{"formula": "wurtzite zinc oxide", "sg": "P63mc, #186", "case": "uniaxial [0001] strain of -2%", "xc": "PET-OMAD-S+D3(BJ) (machine-learned potential)", "volume [Å³ per atom]": 12, "expt.": "unstrained ZnO (P63mc): volume 11.90 Å³/atom (293 K, diffraction)"}
{"formula": "SrMg2Sb2", "sg": "P-3m1", "xc": "PBEsol+D3(BJ)", "volume [Å³ per atom]": 29, "expt.": "volume 29.96 Å³/atom (diffraction)"}
{"formula": "L12 TaCo3", "sg": "Pm-3m", "xc": "DFT (r2SCAN)", "volume [Å³ per atom]": 12, "expt.": "volume 12.36 Å³/atom (diffraction)"}
{"formula": "α-beryllium sulfate", "xc": "SevenNet-0 (machine-learned potential)", "volume [Å³ per atom]": 12, "expt.": "volume 11.59 Å³/atom (diffraction)"}
{"formula": "rock-salt PbSe", "sg": "Fm-3m", "xc": "DFT-PBE", "volume [Å³ per atom]": 30, "expt.": "volume 28.45 Å³/atom (120 K, diffraction)"}
{"formula": "Hf2Au", "sg": "I4/mmm, #139", "xc": "DFT (r2SCAN)", "volume [Å³ per atom]": 20, "expt.": "volume 20.19 Å³/atom (diffraction)"}
{"formula": "FeAg3", "sg": "Pm-3m, #221", "xc": "EAM (force field)", "remark": "not the ground state", "volume [Å³ per atom]": 16}
{"formula": "HfTiC2", "sg": "P4/mmm", "xc": "DFT (r2SCAN)", "volume [Å³ per atom]": 11}
{"formula": "cubic cadmium selenide", "sg": "F-43m, #216", "xc": "PET-OMat-S (machine-learned potential)", "volume [Å³ per atom]": 30, "expt.": "CdSe (P63mc): volume 28.05 Å³/atom (diffraction)"}
{"formula": "Janus SnSSe", "case": "(0001) plane strained biaxially by +2%", "xc": "DFT (LDA)", "volume [Å³ per atom]": 23}
{"formula": "rock salt zirconium carbide", "sg": "Fm-3m, #225", "case": "external pressure of 8 GPa", "xc": "DFT-PBEsol", "volume [Å³ per atom]": 12, "expt.": "ZrC (Fm-3m) at ambient pressure: volume 12.98 Å³/atom (298 K, diffraction)"}
{"formula": "4H-silver", "case": "P63/mmc symmetry prior to optimization", "xc": "EAM (force field)", "volume [Å³ per atom]": 17, "expt.": "volume 18.04 Å³/atom (diffraction)"}
{"formula": "LaCuO2", "sg": "C2/m, #12", "xc": "DFT (r2SCAN)", "volume [Å³ per atom]": 18, "expt.": "LaCuO2 (R-3m): volume 18.10 Å³/atom (diffraction)"}
{"formula": "B2 ScAg", "xc": "DFT-PBE", "volume [Å³ per atom]": 20, "expt.": "volume 19.86 Å³/atom (diffraction)"}
{"formula": "LiBr", "sg": "F-43m", "xc": "DFT-PBEsol", "volume [Å³ per atom]": 24, "expt.": "LiBr (Fm-3m): volume 20.81 Å³/atom (diffraction)"}
{"formula": "CuInTe2", "sg": "I-42d", "xc": "DFT (LDA)", "volume [Å³ per atom]": 28, "expt.": "volume 29.33 Å³/atom (diffraction)"}
{"formula": "ordered AlAs0.5Sb0.5", "sg": "P-4m2, #115", "xc": "DFT-PBE", "volume [Å³ per atom]": 27}
{"formula": "beta-cristobalite silica", "sg": "I-42d, #122", "case": "(110) plane strained biaxially by -3%", "xc": "non-SCC DFTB (tight binding)", "volume [Å³ per atom]": 13, "expt.": "unstrained SiO2 (P3221): volume 12.54 Å³/atom (diffraction)"}
{"formula": "CSi7", "sg": "R3m, #160", "xc": "GFN1-xTB (tight binding)", "volume [Å³ per atom]": 19}
{"formula": "LaLu3S4", "sg": "Pm-3m", "xc": "DFT-PBE", "volume [Å³ per atom]": 21}
{"formula": "ordered Cs0.75Rb0.25I", "sg": "Pm-3m, #221", "xc": "DFT (LDA)", "volume [Å³ per atom]": 50}
{"formula": "AgCu2Sn", "sg": "P-6m2, #187", "xc": "rev-vdW-DF2", "volume [Å³ per atom]": 19}
{"formula": "Rb3AgBr4", "sg": "Pm-3m, #221", "xc": "DFT-PBEsol", "volume [Å³ per atom]": 35}
{"formula": "ordered Si0.5Sn0.5", "sg": "P-6m2, #187", "xc": "DFT-PBEsol", "volume [Å³ per atom]": 27}